formula  space group  case  functional  remark  result  observed
LiMg<sub>3</sub>InTe<sub>4</sub> (lithium magnesium indium telluride)  P3m1  -  r²SCAN+rVV10  -  theoretical band gap 1.70 eV  -
CaBr2  Pnma  -  r²SCAN  without LO-TO splitting  top zone-centre optical mode 206 cm⁻¹  -
BaCuTeF  P4/nmm  -  r²SCAN+rVV10  -  ρ 6.40 g cm⁻³; decomposition energy (negative if stable) -13 meV/atom; crystal binding energy relative to isolated atoms 4.60 eV per atom  -
Na2LiF3  P-3m1  -  GGA-PBEsol  without LO-TO splitting  top zone-centre optical mode 489 cm⁻¹  -
NaIn<sub>2</sub>Te<sub>4</sub> (sodium indium telluride)  I422  -  r²SCAN+rVV10  -  ρ 5.35 g cm⁻³; decomposition energy (negative if stable) 111 meV/atom; crystal binding energy relative to isolated atoms 2.81 eV per atom; Fermi-level density of states 0.48 per eV per atom  -
KCu<sub>2</sub>S<sub>2</sub> (potassium copper sulfide)  C2/m  wavelength: 633, thickness: 10  PBE, for the best-conducting or the mean polarisation  -  energy ħω_pl of the lowest plasma resonance (highest-conductivity or mean polarisation) 1.61 eV  -
Ba2B3S6Br  R-3c  -  HSE  -  theoretical band gap 4.02 eV  -
AcH2  Fm-3m  -  r²SCAN  -  magnetic moment 0.00 Bohr magnetons per atom  -
PbI<sub>2</sub> (lead iodide)  Fm-3m  -  HSE  -  theoretical minimum direct band gap 2.75 eV  PbI2 (hexagonal, P-3m1): band gap 2.57 eV
AgZnVO<sub>4</sub> (silver zinc vanadium oxide)  I-4  -  DD-r²SCANH with spin-orbit coupling  -  E<sub>g</sub>^dir − E<sub>g</sub> (DD-r2SCANH) 0.07 eV  -
CaZnNF  P4/nmm  -  r²SCAN  -  V/N 12.7 Å3/atom  -
In3AsSe3  Amm2  -  r²SCAN  -  ρ 5.19 g cm⁻³; decomposition energy (negative if stable) 9 meV/atom; crystal binding energy relative to isolated atoms 3.12 eV per atom  -
K<sub>2</sub>ZnO<sub>2</sub> (potassium zinc oxide)  Cmc2<sub>1</sub>  -  r²SCAN  -  V/N 25.1 Å3/atom  -
SrZnSiSe<sub>4</sub>  Ama2  -  r²SCAN  -  ΔE<sub>f</sub> -1.17 eV per atom  -
YTiO3F  C2/m  -  r²SCAN, of the electrons alone, at long wavelengths  -  refractive index (RI) 1.944; optical birefringence 0.200  -
NaOH·H<sub>2</sub>O  Pna2<sub>1</sub>  -  r²SCAN  -  maximum electromechanical coupling coefficient k_t² 2.3 %; largest d<sub>33</sub> over all crystal orientations 12.4 pC/N; highest longitudinal piezoelectric stress constant 0.27 C/m2; maximum effective transverse piezoelectric coefficient e<sub>31</sub>,f 0.59 C/m2; maximum longitudinal piezoelectric voltage coefficient 95.9 mV m/N; maximum piezoelectric energy-harvesting FOM (e<sub>31</sub>,f)²/(ε_0ε_r) 2.3 GPa  -
Nb-Ni-Rh compound NbNi<sub>2</sub>Rh  Pmmn  -  r²SCAN  -  V/N 12.9 Å3/atom  -
MgSnGeO<sub>5</sub>  C2/c  -  a calculation of effective masses (r²SCAN on HSE06's structure, without spin-orbit coupling)  -  hole effective mass in the lightest direction 2.05 mₑ; hole effective mass in the heaviest direction 21.35 mₑ; vertical energy spacing from the valence band edge to the next band below 0.50 eV; closest approach in energy of the next band to the lowest conduction band in the vicinity of the CBM 3.13 eV; minimum energy spacing between the highest and second-highest valence bands near the band edge 0.13 eV  -
Ga<sub>3</sub>AlSe<sub>4</sub> (gallium aluminum selenide)  P3m1  -  rev-vdW-DF2  -  V/N 25.0 Å3/atom  -
SOD-ZnO  -  -  r²SCAN  -  V/N 14.5 Å3/atom  ZnO (P63mc): volume 11.90 Å³/atom (293 K, diffraction)
CsCuZrSe3  Cmcm  -  r²SCAN+rVV10  -  V/N 26.4 Å3/atom  volume 26.32 Å³/atom (153 K, diffraction)
CaPb2WO6  R3  -  G0W0 with spin-orbit coupling  -  theoretical band gap 3.71 eV  -
CaAu  Pm-3m  -  r²SCAN, from the optical spectrum  -  intraband plasma energy ħω_p 6.98 eV  -
Sr<sub>2</sub>PbSe<sub>3</sub> (strontium lead selenide)  I4/mmm  -  r²SCAN+rVV10  -  ΔE<sub>f</sub> -1.81 eV per atom  -